DFT results

When Hf3TiSe8 [Pmm2] is calculated with DFT-PBE, the V/N is 29.9 Å^3/atom.

When magnesium metastannate (MgSnO3) [Pnma] is calculated with DFT-r2SCAN, the electron effective mass m* is 0.31 m0.

When La3ScO6 [R3] is calculated with DFT-HSE06, the theoretical lowest direct bandgap is 5.886 eV.

When Ga2AlNAs2 [I-4m2] is calculated with DFT-PBE (remark: doubtful), the C44 is 54.27 GPa, the Poisson's ratio (Voigt–Reuss–Hill average) is 0.267, the calculated Vickers hardness (empirical relation) is 6.760 GPa, the aggregate compressional wave velocity VP is 5.432 km/s, the transverse sound velocity vt of the polycrystalline aggregate is 3.061 km/s and the Debye temperature derived from elastic moduli is 379.1 K.

When SnSi5C6 [P3m1] is calculated with GFN1-xTB (tight binding) (remark: without LO-TO splitting), the highest-frequency Γ mode without LO–TO splitting is 880 cm^-1.

We ran WC on MgNi3O4 [R-3m] and found that its largest atomic spin magnetic moment is 1.288 μB.

We ran DFT-PBEsol on SnGeO4 [I4_1md] (-1.5% (001) biaxial strain) and found that its theoretical lowest direct bandgap is 1.136 eV.

We ran vdW-DF on In3GaP4 [Cm] (+1% uniaxial strain along [001], other dimensions held) and found that its theoretical bandgap is 0.66 eV. In experiments on In0.75Ga0.25P (P63mc), the band gap is 1.6 eV (nanostructure, 10 K, photoluminescence assigned to band-to-band emission).

When IrNi3GeSi3 [Pm] is calculated with PET-OMat-S (machine-learned potential), the formation energy from the elements is -0.48 eV/atom.

When TiSnO4 [Cmmm] is calculated with DFT-PBE, the theoretical bandgap is 1.85 eV.

When CaPd2Ge2 [I4/mmm] is calculated with MACE-MPA-0 (machine-learned potential), the V/N is 19.2 Å^3/atom.

When MgZn2S3 [Imm2] is calculated with LAK (remark: doubtful: it includes the strain energy of another functional's geometry), the formation energy from the elements is -1.30 eV/atom.